Calculated properties

formula; symmetry; case; functional; remark; ΔHf [eV/atom]; measured
monoclinic Ti3Si3N8; Pm, #6; -; PET-OMat-S (machine-learned potential); -; -1.17; -
trigonal Pb2GeSe3; P-3m1, #164; P-3m1 site ordering, fraction of unlike pairs = 17%; PET-MAD-S 1.6 (machine-learned potential); -; -0.48; -
monoclinic Nb3MoS4Se4; Pm, #6; -; DFT-LDA; doubtful: it includes the strain energy of another functional's geometry; -1.02; -
Fe3PtNi8; Pmmm; -; PET-OMat-S (machine-learned potential); -; -0.11; -
yavapaiite-type BaMoP2O8; -; -; LAK; doubtful: it includes the strain energy of another functional's geometry; -2.69; -
cubic rubidium lead iodide; Pm-3m, #221; -; RPBE; -; -1.15; -
GeSSe; -; sheet; GGA-PBE; -; -0.14; -
VTaNbC3; P-3m1; P-3m1 order with 0% unlike pairs; GGA-PBEsol; -; -0.57; -
tetragonal Nd2CuS4; I4/mmm, #139; -; GGA-PBEsol; -; -1.46; -
monoclinic In3AgSn; Cm, #8; -; PET-OMat-S (machine-learned potential); -; 0.02; -
tetragonal MgHgS2; P4/mmm, #123; -; PET-MAD-S 1.6 (machine-learned potential); -; -0.85; -
monoclinic SnSi3O8; C2/m, #12; -; MACE-MPA-0 (machine-learned potential); -; -2.45; -
Cu2ZnPbO4; P-3m1; -; GGA-PBE; doubtful; -0.67; -
monoclinic HfTi3Si2Ge2; Pm, #6; -; optB86b-vdW; -; -0.68; -
hexagonal Y2Si3O9; P6_3/mcm, #193; -; DFT-LDA; -; -3.48; -
rhombohedral Hf2Zr2TiS10; R-3m, #166; -; r2SCAN+rVV10; doubtful: it includes the strain energy of another functional's geometry; -1.49; -
tetragonal BaPbSn2O6; P4_2/mcm, #132; -; GGA-PBE; -; -1.77; -
monoclinic Al3Ga2N3As2; Cm, #8; -; DFT-LDA; -; -0.71; -
tetragonal PbSi4Ge5; I-4m2, #119; -; SevenNet-0 (machine-learned potential); -; 0.07; -
tetragonal AgTlTe2; I-4m2, #119; -; SevenNet-l3i5 (machine-learned potential); -; -0.05; formation enthalpy -71.51 kJ/mol (298 K, EMF)
trigonal Co2AlSi2; P-3m1, #164; -; PW91; -; -0.54; -
Al3Ga3As4P2; Cm; -; GGA-PBE; -; -0.45; -
monoclinic Ta3Ti2C5; C2/m, #12; -; SevenNet-0 (machine-learned potential); -; -0.81; -
tetragonal GeSb2Te4 (GST124); I-4m2, #119; -; SCAN; doubtful: it includes the strain energy of another functional's geometry; 0.00; GeSb2Te4 (layered tetradymite-like, R-3m): formation enthalpy -79.14 kJ/mol (298 K, silver-saturated, extrapolated from 455-505 K, EMF of galvanic cells)